DFT results

LDA run on Cs3Sb (Fm-3m), at 2 GPa finished: calculated smallest direct gap = 1.000 eV [experimental value: Cs3Sb (alloy, Fd-3m) at ambient pressure: band gap = 1.6 eV (300 K)]
RPBE run on Ga₂BP₃ (P3m1), external pressure of 1.5 GPa finished: calculated smallest direct gap = 0.957 eV
PBE0@PBE run on CaF₂ (Fm3̄m), (001)-plane biaxial strain: +2%, cell clamped out of plane finished: calculated smallest direct gap = 10.24 eV [experimental value: unstrained CaF2 (Fm-3m): smallest direct gap = 12.1 eV (far-UV reflectance)]
GGA-PBEsol run on AgBiOTe (P4/nmm), +2.25% [100]/[001] shear strain (remark: doubtful: the gap is so narrow that the bands may be crossed or inverted) finished: calculated smallest direct gap = 0.433 eV
revTPSS run on WMoO₆, nanosheet, uniaxial ε = +1.5% along the shortest lattice translation finished: calculated smallest direct gap = 2.164 eV
vdW-DF-cx run on 2H-MoTe₂ (P6₃/mmc) finished: calculated smallest direct gap = 0.995 eV [experimental value: smallest direct gap = 1.03 eV (room-temperature photoluminescence)]
PBE+D3(BJ)+SOC run on 4H-SnS2 (P63mc) finished: calculated smallest direct gap = 1.435 eV [experimental value: SnS2 (P-3m1): smallest direct gap = 2.88 eV (optical measurement)]
PBE0@PBE run on MgZnO₂ (R3m), (101̄0)-plane biaxial strain: -1% finished: calculated smallest direct gap = 4.095 eV [experimental value: MgZnO2 (alloy, P63mc): band gap = 4.5 eV (film)]
HSE06@PBE run on Sb₂As₂Se₃Te₃ (Pm), uniaxial [100] strain of -1.2% (remark: doubtful: the step to a band edge, which was taken from another method's bands, may not hold here) finished: calculated smallest direct gap = 0.642 eV
HSE run on Sn₂SSe₃ (P3m1) finished: calculated smallest direct gap = 1.579 eV
GGA-PBEsol run on InSe, nanosheet finished: calculated smallest direct gap = 1.697 eV
PBE+D3 run on Janus SnSSe (P3m1), uniaxial [112̄0] strain of +2.4% finished: calculated smallest direct gap = 1.084 eV
RPBE run on RbPb₂PBr₂ (P6̄m2) finished: calculated smallest direct gap = 0.392 eV
HSE06@PBE run on SnCl₂, nanosheet, cell parameters taken from PbCl₂ finished: calculated smallest direct gap = 4.169 eV
HSE06@PBE run on β-BiI (C2/m), (100)-plane biaxial strain: +1%, cell clamped out of plane finished: calculated smallest direct gap = 1.038 eV [experimental value: BiI (C2/m): band gap = 0.14 eV (ARPES on cleaved)]
PBE0@PBE run on SnGe₃O₈ (C2/m), cell parameters taken from SnSi₃O₈ finished: calculated smallest direct gap = 6.268 eV